Simulation summary

Within r2SCAN meta-GGA, ZnNiLiSi (F-43m) is found to have a mass density of 5.67 g/cm³, an energy relative to the most stable decomposition products of 134 meV atom⁻¹, a cohesive energy per atom of 3.33 eV per atom and a density of states at the Fermi energy of 0.28 per eV per atom.

Within r2SCAN meta-GGA, PtYP (P-6m2) is found to have an E_f of -1.5 eV per atom.

Within HSE06 hybrid DFT, InNi₂Ti₂Sb (P-4m2) is found to have a theoretical electronic band gap of 0.5 eV.

LiNiAl2 (Fm-3m) was studied in DFT (PBEsol), where its electrical resistivity of a square nanowire 8 nm wide at 300 K equals 14.1 μΩ-cm.

Sr₂As (R-3m) was studied in r2SCAN meta-GGA, where its V/N equals 45 Å³/atom.

Within r2SCAN+U, manganese dibromide (I-42d) is found to have a net magnetic moment μ of 0.0 μ_B/atom.

Within r2SCAN+rVV10, Ag₂KPS₄ (I-42m) is found to have a net magnetic moment μ of 0.0 μ_B/atom.

Within r2SCAN meta-GGA, manganese monophosphide (P6₃/mmc) is found to have a maximum local magnetic moment of 3.02 μ_B, a μ0M of 0.00 T, an abs(P(EF)) of 0.0 % and a FM stabilisation energy against the most favourable competing order of -36.6 meV per magnetic atom. When MnP (Pnma) is measured, the ordered moment is 1.3 μB (for Mn) and the saturation moment per atom is 0.65 μB (saturation moment per Mn atom).

AuGeAs (Cc) was studied in optB86b-vdW, where its V/N equals 22 Å³/atom.

InZnPO₄ (Pna2₁) was studied in HSE06 hybrid DFT, where its theoretical minimum direct band gap equals 3.25 eV.

TlKTe₃ (Cc) was studied in r2SCAN+rVV10, where its mass density equals 6.07 g/cm³, its energy relative to the most stable decomposition products equals 12 meV atom⁻¹ and its cohesive energy per atom equals 2.69 eV per atom.

Cu₂KAsS₄ (I-42m) was studied in r2SCAN meta-GGA, where its static dielectric constant ε0 equals 10.

ordered Rb₀.₇₅Na₁.₂₅TiO₃ (Cm) was studied in r2SCAN+rVV10, where its net magnetic moment μ equals 0.0 μ_B/atom.

Ag₃LiO₂ (Ibam) was studied in the Wannier-Mott model (on r2SCAN's masses and permittivity), where its effective Bohr radius of the Mott-Wannier exciton equals 9.1 angstrom and its Wannier-Mott exciton binding energy equals 0.118 eV.

Within r2SCAN meta-GGA, Tl4BS3I (Cc) is found to have an E_f of -0.5 eV per atom.

Within HSE06 hybrid DFT, Ba₂B₃S₆Cl (R32) is found to have a net magnetic moment μ of 0.0 μ_B/atom.

Within r2SCAN meta-GGA, Be₃SrO₄ (P-62c) is found to have a mass density of 3.65 g/cm³, an energy relative to the most stable decomposition products of -10 meV atom⁻¹ and a cohesive energy per atom of 6.06 eV per atom.

LiSb₃O₄Br₂ (Amm2) was studied in r2SCAN meta-GGA, where its net magnetic moment μ equals 0.0 μ_B/atom.

NaLuO2 (R-3m) (temperature: 300) was studied in Boltzmann equation in PET-MAD (on a structure that the potential relaxed and DFT didn't), where its isotropic average of the lattice thermal conductivity κl at 300 K from MLP-based BTE calculations equals 9.50 W/(m·K), its lattice thermal conductivity along the most conductive direction at 300 K from the Boltzmann transport equation with a machine-learned potential equals 12.10 W/(m·K), its lowest directional lattice thermal conductivity at 300 K from the Boltzmann transport equation with a machine-learning interatomic potential equals 4.40 W/(m·K), its ratio of κL along the most conductive direction to that along the least conductive at 300 K (Boltzmann transport, ML interatomic potential) equals 2.77, its average lattice thermal conductivity without isotope scattering at 300 K from the Boltzmann transport equation with a machine-learned interatomic potential equals 9.50 W/(m·K) and its mean relative phonon linewidth at 300 K (BTE, machine-learning potential) equals 2.7 %.

Within r2SCAN meta-GGA, strontium metatantalate (P-31m) is found to have a mass density of 6.98 g/cm³, an energy relative to the most stable decomposition products of 36 meV atom⁻¹ and a cohesive energy per atom of 7.12 eV per atom.

Within r2SCAN+rVV10, tin(II) bromide iodide (Imma) is found to have an electron band mass of 0.21 m_0.

Within HSE06 hybrid DFT, matlockite-type BaIF (P4/nmm) is found to have a theoretical electronic band gap of 5.0 eV.

Within a learned potential, which relaxed it where DFT didn't, NaSr2Rh (R-3m) is found to have a volume after relaxation with a machine-learning potential only of 38.43 Å³/atom, a formation energy from geometry optimization with a machine learning interatomic potential alone of 0.010 eV per atom and an energy above hull after MLIP-only relaxation of 138 meV atom⁻¹.

NaW2O6F (Cc) was studied in r2SCAN meta-GGA, where its static dielectric constant ε0 equals 37.

Na2TeO3 (Cc) was studied in r2SCAN meta-GGA, where its incompressibility equals 36 GPa.

Ga₂Bi₂Te₅ (P-3m1) was studied in r2SCAN+D4, where its V/N equals 33 Å³/atom.

Within isotropic Eliashberg theory in r2SCAN, LiAu2Sn (Pmmn) is found to have a superconducting transition temperature from isotropic Eliashberg theory of 0.7 K.

magnesium thioaluminate (I-4) was studied in r2SCAN, quasi-harmonic to first order, where its αV/3 at 300 K (r2SCAN) equals 6.2 ppm/°C, its r2SCAN average linear TEC in the range 300–1000 K equals 7.3 ppm/°C and its average Grüneisen parameter at 300 K (r2SCAN) equals 0.52.

CaLa2SnO6 (P21/c) was studied in r2SCAN meta-GGA, where its E_f equals -3.1 eV per atom.

Within r2SCAN meta-GGA, NiCu₃S₈ (R-3) is found to have an E_f of -0.2 eV per atom.

Within rev-vdW-DF2, beta-zirconium(II) iodide is found to have an E_f of -0.9 eV per atom. Measurements on ZrI2 (phase not stated) find a formation enthalpy of -259 kJ/mol (298 K).

Within r2SCAN+rVV10, NbNa₂CsS₄ (I-42m) is found to have a mass density of 2.88 g/cm³, an energy relative to the most stable decomposition products of 29 meV atom⁻¹ and a cohesive energy per atom of 4.12 eV per atom.